MgSn2O3 [C2/m, No. 12]
functional: HSE06+D3
cell parameter a: 9.816 Å
cell length b: 5.386 Å
unit-cell edge length c: 8.170 Å
calculated density: 5.113 g/cm3
mean NN distance: 2.062 Å
lattice angle β of the conventional cell: 111.4 deg

Hg4Zn4SeSTe6 [P1, No. 1], biaxial ε∥ = +3.6%, (001) plane
functional: r2SCAN
cell parameter a: 8.742 Å
cell length b: 8.748 Å
unit-cell edge length c: 8.630 Å
calculated density: 6.462 g/cm3
mean NN distance: 2.619 Å
distance from selenium to the closest atom in its first coordination shell: 2.510 Å

LaZn2GeC [Cmcm, No. 63], biaxial ε∥ = +0.8%, (001) plane
functional: r2SCAN
cell parameter a: 3.982 Å
cell length b: 12.26 Å
unit-cell edge length c: 7.248 Å
calculated density: 6.652 g/cm3
mean NN distance: 2.249 Å
distance from carbon to the closest atom in its first coordination shell: 1.970 Å

MnRh3O8 [R-3m, No. 166]
functional: rev-vdW-DF2
cell parameter a: 6.034 Å
unit-cell edge length c: 13.00 Å
calculated density: 5.973 g/cm3
mean NN distance: 1.948 Å

brownmillerite barium indate, biaxial ε∥ = -1%, (001) plane
functional: r2SCAN
cell parameter a: 16.54 Å
cell length b: 6.085 Å
unit-cell edge length c: 6.040 Å
calculated density: 6.384 g/cm3
mean NN distance: 2.211 Å
distance from oxygen to the closest atom in its first coordination shell: 2.035 Å
measured: Ba2In2O5 (Ima2): a = 16.754, b = 6.105, c = 5.973 Å (diffraction, on the paper's own axes)

trimanganese silicide [P63/mmc, No. 194], all spins aligned parallel
functional: PBEsol
cell parameter a: 4.995 Å
unit-cell edge length c: 4.042 Å
calculated density: 7.335 g/cm3
mean NN distance: 2.470 Å
measured: Mn3Si (cubic, Fm-3m): density 6.6 g/cm³ (theoretical density)

Ca6HfS8 [Fm-3m], +3% uniaxial strain along [111]
functional: HSE06
cell parameter a: 11.37 Å
calculated density: 3.053 g/cm3
mean NN distance: 2.714 Å
distance from sulfur to the closest atom in its first coordination shell: 2.574 Å
maximum first-shell bond length around sulfur: 2.872 Å
mean strain normal to the load axis: -0.716 %

Rb2Na2Pb4SbAs3 [Cm, No. 8], biaxial ε∥ = +2%, (001) plane
functional: HSE06
cell parameter a: 26.05 Å
cell length b: 4.443 Å
unit-cell edge length c: 7.469 Å
calculated density: 5.603 g/cm3
mean NN distance: 2.965 Å
distance from lead to the closest atom in its first coordination shell: 2.799 Å

CuNbO3 [P21/c], +2% biaxial strain in the (001) plane
functional: r2SCAN
cell parameter a: 5.755 Å
cell length b: 5.228 Å
unit-cell edge length c: 7.507 Å
calculated density: 6.042 g/cm3
mean NN distance: 1.933 Å
distance from oxygen to the closest atom in its first coordination shell: 1.911 Å

α-oxygen (O), input structure in space group C2/m
functional: r²SCAN+D3(BJ)
cell parameter a: 5.755 Å
cell length b: 3.363 Å
unit-cell edge length c: 4.315 Å
calculated density: 1.496 g/cm3
mean NN distance: 1.206 Å
lattice angle β of the conventional cell: 121.7 deg
measured: density 1.53 g/cm³ (α, crystallographic)

B6NP5 [Pmm2, No. 25], biaxial ε∥ = +3%, (001) plane
functional: HSE06
cell parameter a: 3.197 Å
cell length b: 9.601 Å
unit-cell edge length c: 4.309 Å
calculated density: 2.935 g/cm3
mean NN distance: 1.854 Å
distance from boron to the closest atom in its first coordination shell: 1.612 Å

lithium chromium oxide [C2/m, No. 12], biaxial ε∥ = -1.5%, (001) plane
functional: PBEsol
cell parameter a: 4.780 Å
cell length b: 2.861 Å
unit-cell edge length c: 5.113 Å
calculated density: 4.554 g/cm3
mean NN distance: 1.991 Å
distance from oxygen to the closest atom in its first coordination shell: 1.973 Å